Simulation summary

crystal; space group; case; expt.; method; remark; result
tantalum vanadium selenide TaVSe5; P2/m, No. 10; -; -; DFT-PBEsol; -; average volume per atom 23.5 Å³/atom
lithium zinc boride LiZnB2; P-6m2, No. 187; -; -; DFT-PBEsol; doubtful: it includes the strain energy of another functional's geometry; formation enthalpy 0.15 eV atom⁻¹
Gd3Ni4Si2P2; Immm, No. 71; -; -; PBE+U; -; "cell parameter a 3.946 Å; b-axis length 3.969 Å; unit-cell edge length c 23.08 Å"
MgTa2O6; Cmmm; -; MgTa2O6 (P42/mnm): band gap = 4.28 eV (absorption edge in optical transmission); HSE06@PBE; -; calculated VBM–CBM gap 4.46 eV
Tl2CdSe2O6; R-3m; -; -; MACE-MPA-0 (machine-learned potential); -; average volume per atom 17.9 Å³/atom
MgZnAs2O7; C2, No. 5; C2 chemical order, 33% hetero-pairs; -; SevenNet-0+D3(BJ) (machine-learned potential); -; compression modulus 111 GPa
tin germanide SnGe; P63mc, No. 186; -; -; MACE-MPA-0 (machine-learned potential); -; lowest q = 0 optical phonon frequency ν_opt (minus sign if imaginary) 48.48 1/cm
Se; P3121, No. 152; -; shear modulus = 9 GPa, Young's modulus = 23.4 GPa (trigonal, isotropic value calculated from elastic data), C11 = 18.7 GPa (hexagonal, single crystal, 300 K), C12 = 6.6 GPa (at room temperature, on a single crystal), C13 = 26.2 GPa (hexagonal, single crystal, 300 K); DFT (LDA); -; "polycrystalline shear modulus in the Voigt-Reuss-Hill approximation 25.56 GPa; Young's modulus E in the Hill approximation 63.08 GPa; C11 53.12 GPa; C12 15.39 GPa; C13 36.94 GPa"
Co; Im-3m; -; saturation moment per atom = 1.41 μB (bcc); DFT-r2SCAN; -; net magnetization 1.92 Bohr magnetons per atom
SnSi5C6; C2, No. 5; at 10 GPa; -; DFT-r2SCAN; -; average electron effective mass 0.29 mₑ
Cs2PtI6; Fm-3m; -; -; r²SCAN+rVV10; -; average electron effective mass 0.34 mₑ
zinc tin telluride ZnSnTe2; P-6m2, No. 187; -; -; rev-vdW-DF2; -; formation enthalpy -0.15 eV atom⁻¹
GeSi5; P3m1; at 3 GPa; -; PET-MAD-S 1.6 (machine-learned potential); -; lowest q = 0 optical phonon frequency ν_opt (minus sign if imaginary) 57.58 1/cm
zirconium titanium sulfide ZrTiS4; P-4m2, No. 115; at 12 GPa; -; DFT-PBE; -; calculated VBM–CBM gap 0.00 eV
epsilon-Ti2N; -; uniaxial strain ε = +1.5% along [100]; -; r²SCAN+rVV10; -; near-Fermi-level density of states (DOS, window half-width ≈ 0.2 eV) 0.455 states/eV per atom
KHgAs3O6; R3, No. 146; -; -; MACE-MPA-0 (machine-learned potential); -; lowest q = 0 optical phonon frequency ν_opt (minus sign if imaginary) 48.89 1/cm
CsKTeCl6; F-43m; +3% biaxial strain in the (111) plane; -; vdW-DF-C09; -; average volume per atom 29.0 Å³/atom
Janus SnSSe; -; uniaxial strain ε = +3.6% along [11-20]; -; PBE+D3(BJ); -; calculated direct gap Eg,dir 0.862 eV
Cd3GaN; Pm-3m; -; -; DFT-PBEsol; -; lowest q = 0 optical phonon frequency ν_opt (minus sign if imaginary) -36.11 1/cm
GeSi2O6; C222, No. 21; under uniaxial strain of +1.5% in the [010] direction, other dimensions fixed; -; HSEsol; -; calculated VBM–CBM gap 6.04 eV
vanadium sulfide VS2; -; free-standing 2D crystal, uniaxially strained by -0.75% along a shortest lattice vector; -; DFT-PBEsol; -; workfunction 5.98 eV
Cd2Sn2Se3S; I4/mmm, No. 139; at 1 GPa; -; DFT-r2SCAN; -; average volume per atom 24.0 Å³/atom
titanium niobium oxide TiNbO4; P21, No. 4; -; -; DFT-PBE; -; "near-Fermi-level density of states (DOS, window half-width ≈ 0.4 eV) 0.348 states/eV per atom; electron spin polarization in an energy window around EF 42.30 %; largest single-site spin moment (m_max) 0.682 μ_B"
HfVCN; R3m, No. 160; -; -; DFT-r2SCAN; -; "near-Fermi-level density of states (DOS, window half-width ≈ 0.2 eV) 0.441 states/eV per atom; mean Fermi speed 4.080 10⁵ m/s"